DFT results

PBEsol+D3(BJ) gives SrCdBiF in P4/nmm, No. 129 (-2% uniaxial strain along [110]) a calculated lowest direct bandgap of 0.192 eV.
rev-vdW-DF2 gives AlB2N3 in Cm, No. 8 (at 2.5 GPa) (remark: without LO-TO splitting) a highest Γ-point phonon frequency of 1302 cm-1.
PET-OMAD-S (machine-learned potential) predicts that wurtzite ZnSe in P63mc has a bulk elastic modulus of 64 GPa. Experimentally, ZnSe (F-43m) has a bulk modulus of 62.4 GPa.
evGW0@PBEsol predicts that TiP2S6 in R3 has a calculated Eg of 2.96 eV.